Ba2TiSnO6 (P4/mmm), -1.5% biaxial strain in the (110) plane by rigid-ion Morse (force field) -> atomic volume 13.2 Å³ per atom
Zn3STe2 (C222), +2.4% biaxial strain in the (001) plane by GGA-PBE -> atomic volume 27.3 Å³ per atom
L1₂-ordered AgPt3 by MACE-MPA-0 (machine-learned potential) -> atomic volume 15.9 Å³ per atom [measured: volume = 14.83 Å³/atom (diffraction)]
CSi11 (P3m1) by GFN1-xTB (tight binding) -> atomic volume 20.1 Å³ per atom
ordered NiSi0.25Ge0.75 (Pm) by GGA-PBE -> atomic volume 13.4 Å³ per atom
LiAlS2 (P3m1) by LDA -> atomic volume 19.0 Å³ per atom
ordered Hf0.5Ti0.5O2 (P-4m2) by GGA-PBEsol -> atomic volume 10.2 Å³ per atom
BiAsPI (P3m1), at 2 GPa by GGA-PBEsol -> atomic volume 25.1 Å³ per atom
beta-InSe (P63/mmc) by PET-MAD-S 1.6+D3(BJ) (machine-learned potential) -> atomic volume 29.4 Å³ per atom
Ni5AuZn6 (Pmmm), +1% biaxial strain in the (100) plane by GGA-PBEsol -> atomic volume 12.2 Å³ per atom
TiCrCN (P4/mmm) by GGA-PBE (remark: not the ground state) -> atomic volume 9.4 Å³ per atom
Mg2LaTaO6 (R-3), -2% biaxial strain in the (0001) plane by GGA-PBEsol -> atomic volume 12.4 Å³ per atom